Simulation summary

According to DFT-r2SCAN, AgAuCuSbSe4 [I-4] has a density of states within about 0.4 eV of the Fermi level of 0.361 states/eV per atom, a highest zone-centre vibration of the computed cell of 201.0 cm⁻¹ and an energy of mixing from Ag2CuSbSe4 and Au2CuSbSe4 in the I-42m structure of 1.505 meV/atom.
According to DFT (LDA), NbPtSi [Pnma] has a density of states within about 0.4 eV of the Fermi level of 0.577 states/eV per atom.
At the HISS level, AgPdSn [Amm2] shows a density of states within about 0.4 eV of the Fermi level of 0.263 states/eV per atom.
At the HISS level, ZrTa2AlC2 [P63mc] shows a density of states within about 0.4 eV of the Fermi level of 0.247 states/eV per atom.
According to MS2, InTaSe4 [P2/c] has a density of states within about 0.4 eV of the Fermi level of 0.153 states/eV per atom.
At the WC level, Zr8CuAgGa2 [P422] shows a density of states within about 0.4 eV of the Fermi level of 1.153 states/eV per atom.
At the DFT-PBEsol level, TaSnSe2 [P-6m2] shows a density of states within about 0.4 eV of the Fermi level of 0.409 states/eV per atom.
At the DFT-HSE06 level, BaMn2Sb2 [Fmmm] shows a density of states within about 0.4 eV of the Fermi level of 0.364 states/eV per atom, a spin polarisation near the Fermi level of -33.05 % and a largest spin moment on one atom of 4.387 μB. Experimentally, BaMn2Sb2 (tetragonal ThCr2Si2-type, I4/mmm) has an ordered moment of 3.83 μB (single crystal, for Mn, 6 K, single-crystal neutron diffraction).
According to DFT-HSE06, Mn4Rh4Bi3Sb [P-43m] has a density of states within about 0.4 eV of the Fermi level of 0.523 states/eV per atom, a spin polarisation near the Fermi level of -4.57 %, a highest zone-centre vibration of the computed cell of 186.8 cm⁻¹, a largest spin moment on one atom of 4.460 μB and an energy of mixing from MnRhSb and MnRhBi in the F-43m structure of 1.150 meV/atom.
At the r2SCAN+SOC level, KTiF2BrCl [I4/mmm] shows a density of states within about 0.4 eV of the Fermi level of 0.368 states/eV per atom, a largest spin moment on one atom of 0.955 μB and a largest orbital moment on one atom, in size of 0.040 μB.
According to DFT-PBEsol, W3Ta8Mo [Immm] (under 4 GPa pressure) has a density of states within about 0.4 eV of the Fermi level of 0.920 states/eV per atom.
At the DFT-PBEsol level, Zr3Pt6Fe2Co [C2/m] shows a density of states within about 0.4 eV of the Fermi level of 0.614 states/eV per atom, a spin polarisation near the Fermi level of -76.63 %, a shear modulus (Hill average) of 114.7 GPa, a Young's modulus (Hill average) of 293.9 GPa, a largest spin moment on one atom of 2.144 μB and a Poisson's ratio (Hill average) of 0.281.
At the LDA (VWN) level, HfZrRu2Sb2 [P-4m2] shows a density of states within about 0.4 eV of the Fermi level of 1.071 states/eV per atom.
According to DFT-PBEsol, CaMgAu2Sn [F222] has a density of states within about 0.4 eV of the Fermi level of 0.504 states/eV per atom and a highest zone-centre vibration of the computed cell of 260.6 cm⁻¹.
According to DFT-r2SCAN, monoclinic Nb6C5 has a density of states within about 0.4 eV of the Fermi level of 0.345 states/eV per atom.
According to DFT-r2SCAN, TiTaNbC3 [P4mm] has a density of states within about 0.4 eV of the Fermi level of 0.302 states/eV per atom.